- NiAs-type scandium monotelluride, uniaxially strained by -1.5% along [11-20]: DFT (LDA) lowest zone-center optical phonon frequency (negative if imaginary) 124.7 cm^-1
- CuLa2Sc (space group P4mm, #99): PET-OMat-S (machine-learned potential) lowest zone-center optical phonon frequency (negative if imaginary) 65.13 cm^-1
- AlAuI4 (space group I-4, #82): DFT-PBEsol lowest zone-center optical phonon frequency (negative if imaginary) 23.38 cm^-1, orientationally averaged electronic relative permittivity ε_r,∞ 4.957, directionally averaged long-wavelength refractive index 2.226, Δn (n_e − n_o) 0.061
- Y2ZnGa (space group P4/mmm): DFT-PBEsol lowest zone-center optical phonon frequency (negative if imaginary) 109.7 cm^-1, ρ_ab (phonon-limited, 300 K) 34.93 μΩ-cm, phonon-limited resistivity along the c axis at 300 K 41.78 μΩ-cm, λ_e-ph 0.324, electronic MFP λ_e (T = 300 K) 6.273 nm
- MgAgZn2Se4 (space group I-42m): DFT-r2SCAN lowest zone-center optical phonon frequency (negative if imaginary) 52.53 cm^-1
- MgSiO3 post-perovskite (space group Cmcm), +2% uniaxial strain along [010]: r2SCAN+D4 lowest zone-center optical phonon frequency (negative if imaginary) 195.1 cm^-1, orientationally averaged electronic relative permittivity ε_r,∞ 3.184, directionally averaged long-wavelength refractive index 1.784; vs observed: unstrained MgSiO3 (Pbca): electronic permittivity 2.76 (along a, 60 K, polarised infrared reflectance); unstrained MgSiO3 (enstatite): refractive index 1.65 (approximate average index)
- Ag2CaGa4Y (space group Amm2, #38): PET-OMat-S (machine-learned potential) lowest zone-center optical phonon frequency (negative if imaginary) 69.85 cm^-1
- delafossite copper indium oxide (space group R-3m, #166), uniaxially strained by -0.75% along [11-20]: DFT-HSE06 lowest zone-center optical phonon frequency (negative if imaginary) 125.8 cm^-1